Computed values

Q: What does optB86b-vdW give for a (100)-oriented surface of monoclinic AgRhTe4 (P2/m, no. 10) (20.5-Å-thick slab) (remark: doubtful: it includes the strain energy of another functional's geometry)?
A: The γ_surf is 0.47 J/m2.

Q: What does HISS give for rhombohedral Au4Ba3 (R-3, no. 148)?
A: The density of states within about 0.4 eV of the Fermi energy is 0.486 states/eV per atom.

When bulk Zr0.5Ti0.5O2 (alloy, Pbcn) is measured, the band gap is 3.65 eV (diffuse reflectance at room temperature).
Q: What does PBEsol give for a (001)-oriented surface of monoclinic ordered Zr0.5Ti0.5O2 (C2/m, no. 12) (14.4-Å-thick slab)?
A: The calculated energy band gap is 2.63 eV.

Q: What does BEEF-vdW give for a Sb-for-Mo substitution (Sb_Mo) in trigonal MoTiW2S8 (P3m1, no. 156) (1/4 substitution) (remark: doubtful: it includes the strain energy of another functional's geometry)?
A: The substitutional energy is 5.15 eV.

Task: estimate the HSE06 result for monoclinic OsSrO3 (C2/m, no. 12) (remark: doubtful).
Answer: calculated direct band gap 0.544 eV

Task: estimate the PET-OMat-S (machine-learned potential) result for a (010)-oriented surface of monoclinic La6SbBi5 (C2/m, no. 12) (6.9-Å-thick slab).
Answer: γ_surf 0.83 J/m2

Q: What does PET-OMAD-S (machine-learned potential) give for a (11-20)-oriented surface of rhombohedral RhKSe2 (R3m, no. 160) (7.7-Å-thick slab)?
A: The γ_surf is 0.74 J/m2.

Q: What does PBEsol give for tetragonal TiSc4Sb5 (I4/mmm, no. 139)?
A: The V/N is 23.7 Å³ per atom.

Q: What does r2SCAN give for a (11-20)-oriented surface of hexagonal AlNb4C2As (P-6m2, no. 187) (6.4-Å-thick slab)?
A: The average nearest-neighbour interatomic distance is 2.258 angstrom, the z_max − z_min of the slab's atomic positions is 5.752 angstrom and the closest atom–atom distance is 2.087 angstrom.

Q: What does r2SCAN+rVV10 give for a Cl-for-F substitution (Cl_F) (site 1 of 2) in tetragonal Cd4OF6 (P42/nmc, no. 137) (1/24 substitution)?
A: The substitutional energy is 2.68 eV.

Q: What does rev-vdW-DF2 give for a Bi-for-Mo substitution (Bi_Mo) (next to 6 S) in trigonal MoTiS3Te (P3m1, no. 156) (1/6 substitution)?
A: The substitutional energy is 3.70 eV.

Q: What does HSE12 give for a (100)-oriented surface of tetragonal MnSrGe (P4/nmm, no. 129) (4.0-Å-thick slab)?
A: The calculated energy band gap is 0.00 eV.

Q: What does r2SCAN+rVV10 give for a (100)-oriented surface of orthorhombic CoGe (cobalt monogermanide) (Pnma, no. 62) (13.4-Å-thick slab) (remark: doubtful: the reference from which the result counts may be unsound)?
A: The γ_surf is 2.10 J/m2.

Q: What does HSEsol give for Co substituting for Pt in CaPtIn5 (P4/mmm) (1 in 4)?
A: The density of states within about 0.4 eV of the Fermi energy is 0.270 states/eV per atom.

Task: estimate the GAM result for tetragonal GaFe5Ge2 (I4/mmm, no. 139).
Answer: density of states within about 0.4 eV of the Fermi energy 0.939 states/eV per atom, spin polarization near EF -56.57 % and maximum spin magnetic moment on a single atom 2.739 μB

Task: estimate the PET-OMat-S (machine-learned potential) result for the (010) surface of CuCdAlTe3 (Cm) (6.5 Å film).
Answer: γ_surf 0.28 J/m2

Q: What does r2SCAN0 give for a neutral S-site vacancy (V_S) (site 5 of 8) in trigonal Pt2SnZrS8 (P3m1, no. 156) (36-atom supercell)?
A: The calculated largest gap near EF is 1.354 eV and the calculated HOMO-LUMO gap is 1.354 eV.

Q: What does rev-vdW-DF2 give for an isolated sheet of monoclinic Sb2STe2 (P2/m, no. 10) (layer count 1)?
A: The conduction band minimum below the vacuum level is 4.89 eV.

Q: What does HSE06 give for a (100)-oriented surface of monoclinic NiPd3Fe2 (C2/m, no. 12) (7.9-Å-thick slab)?
A: The magnetization M is 1.42 μ_B/atom.

Task: estimate the BEEF-vdW result for a (110)-oriented surface of tetragonal Mn2TaHf (P4/mmm, no. 123) (6.5-Å-thick slab).
Answer: vacuum work function 4.60 eV

Q: What does PBEsol+DMFT give for the (10-10) surface of NiCu5 (P-3m1) (4.3 Å film)?
A: The maximum PM-phase persistent d-shell moment is 0.350 μB, the highest instantaneous on-site magnetic moment of the d electrons is 1.001 μB and the mass enhancement m*/m is 1.741.

Q: What does r2SCAN+rVV10 give for an isolated sheet of monoclinic Sn2Ti2ZrS10 (C2/m, no. 12) (layer count 1)?
A: The ionization potential is 6.74 eV.

Task: estimate the HSE06 result for a (110)-oriented surface of tetragonal AlNb2Ta (P4/mmm, no. 123) (11.9-Å-thick slab).
Answer: density of states within about 0.2 eV of the Fermi energy 0.560 states/eV per atom

Q: What does HISS give for the (100) surface of MoRu4Al3 (I4/mmm) (6.4 Å film) (remark: doubtful: it includes the strain energy of another functional's geometry)?
A: The γ_surf is 3.06 J/m2.